Simulation summary

Al2CS (R-3m)
functional: PBEsol
density of states at the Fermi level: 0.026 states/eV per atom

Mn2Sb2Te5 (P-3m1), sheared by +3% between the [1-100] and [0001] axes
functional: r2SCAN
magnetic moment: 1.11 μB per atom

Al2PtNb (I-4m2)
functional: PBEsol
volume: 15.4 Å³ per atom

ordered W0.5Mo0.5STe (P-6m2), uniaxial strain ε = -4.5% along [1-100]
functional: LDA
energy relative to the unstrained cell: 25.92 meV/atom
uniaxial stress, positive in tension: -8.560 GPa

AgCl (P6_3mc)
functional: PBEsol
remark: without LO-TO splitting
highest zone-center phonon: 211 cm⁻¹
experiment: AgCl (Fm-3m): highest zone-centre phonon 119 cm⁻¹ (25 K, far-infrared reflection)

Bi2Se3O10 (C2/c), (001)-plane biaxial strain: -3.6%
functional: PET-MAD-S 1.6 (machine-learned potential)
volume: 14.1 Å³ per atom
experiment: unstrained Bi2Se3O10 (C2/c): volume 14.59 Å³/atom (173 K, diffraction)

rutile SnO2, TiO2 (rutile) type input geometry
functional: PET-MAD-S 1.6 (machine-learned potential)
volume: 12.1 Å³ per atom
experiment: volume 11.91 Å³/atom (diffraction)

MoW2TaN4 (P3m1)
functional: PBE
density of states within about 0.2 eV of the Fermi level: 0.711 states/eV per atom

ScInSiGeO7 (P1), +2.4% biaxial strain in the (001) plane
functional: r²SCAN+D3(BJ)-ATM
electron effective mass: 0.44 electron masses

ordered Ni2Ge0.5Si0.5 (P-6m2), external pressure of 9 GPa
functional: r2SCAN
density of states within about 0.2 eV of the Fermi level: 0.549 states/eV per atom

rock salt VC
functional: r2SCAN
formation energy: -0.57 eV per atom
experiment: formation enthalpy -100.8 kJ/mol (cubic, 298 K)

GaLiBr4, nanosheet
functional: PBE
mean distance to the nearest neighbour: 2.579 Å
height between the outermost atoms: 3.024 Å
lattice constant a: 3.831 Å
lattice constant b: 6.633 Å
mean distance from the Li site to its 6 nearest neighbours: 2.721 Å

MgLi2Sb2O7 (I4/mmm), external pressure of 3 GPa
functional: PBE
volume: 11.5 Å³ per atom

Ti4H5 (P-42m)
functional: CHGNet 0.3.0 (machine-learned potential)
volume: 9.1 Å³ per atom

NbZrN2 (P4/mmm), (001)-plane biaxial strain: +2.4%
functional: PW91
volume: 11.9 Å³ per atom

spinel WNa2O4, ε = -4.5% along [111], all other strain components zero
functional: PBEsol
energy relative to the unstrained cell: 8.548 meV/atom
uniaxial stress, positive in tension: -4.689 GPa